Simulation summary

Crystal & Space group & Method & Remark & Formation energy from the elements [eV per atom] & measured \\
\hline
WMoCSi & Pmm2, orthorhombic & r²SCAN+SOC & - & 0.05 & - \\
MoRuNiAl & P4mm & AM05 & - & -0.30 & - \\
WMoN$_2$ & P$\bar{6}$m2, hexagonal & r²SCAN & - & -0.30 & - \\
K$_2$PdCl$_4$ & P4/mmm, tetragonal & rev-vdW-DF2 & - & -1.55 & formation enthalpy = -1095 kJ/mol (298.15 K) \\
KSnBi & P6$_3$mc, hexagonal & LDA & - & -0.30 & - \\
Al$_2$AsSb & P$\bar{4}$m2, tetragonal & rSCAN & - & -0.42 & - \\
CsN$_2$ & I4/mmm, tetragonal & MACE-MPA-0 (machine-learned potential) & - & -0.25 & - \\
Cu3Au-type Pt$_3$Sn & - & r²SCAN & doubtful: it includes the strain energy of another functional's geometry & -0.40 & formation enthalpy = -200 kJ/mol (give or take 0.022, at 298 K, by direct calorimetry) \\
ZrTi$_2$N$_3$ & I4/mmm, tetragonal & PBEsol & - & -1.87 & - \\
Nb$_4$Ru$_2$CN & P$\bar{3}$m1, trigonal & PBEsol & - & -0.50 & - \\
otavite (CdCO$_3$) & R$\bar{3}$c, rhombohedral & MACE-MPA-0 (machine-learned potential) & - & -1.52 & formation enthalpy = -752.1 kJ/mol (otavite, 298.15 K, solubility) \\
WCo$_2$Al & P4/mmm, tetragonal & PBEsol & - & -0.32 & - \\
Mo$_3$Ag & P4/mmm, tetragonal & PBE & - & 0.42 & - \\
W$_2$TaC$_3$ & P$\bar{6}$m2, hexagonal & PBEsol & - & -0.26 & - \\
PtIn2 & Fm-3m & PBE & - & -0.48 & - \\
BeHfSi & P6$_3$/mmc, hexagonal & TPSS & doubtful: it includes the strain energy of another functional's geometry & -0.69 & - \\
double perovskite Ba$_2$InTaO$_6$ & - & PBEsol & - & -2.81 & - \\
Zr$_2$HfC & P6$_3$/mmc, hexagonal & RPBE & doubtful: it includes the strain energy of another functional's geometry & -0.45 & - \\
SrSi$_2$ & P6/mmm, hexagonal & RPBE & - & -0.27 & SrSi2 (I41/amd): formation enthalpy = -0.4177 eV/atom (298 K, Knudsen effusion mass spectrometry and weight loss) \\
Y$_3$MgTl$_2$ & P$\bar{3}$m1, trigonal & LDA & - & -0.43 & - \\
LaAlSi & P$\bar{6}$m2, hexagonal & PBE & - & -0.67 & - \\
SiGe & P-6m2 & r²SCAN & - & 0.03 & - \\
Ba$_3$ZnCd$_2$ & P$\bar{3}$m1, trigonal & PET-OMAD-S (machine-learned potential) & - & -0.22 & - \\
BAlPSb & P3m1, trigonal & PBE & - & -0.08 & - \\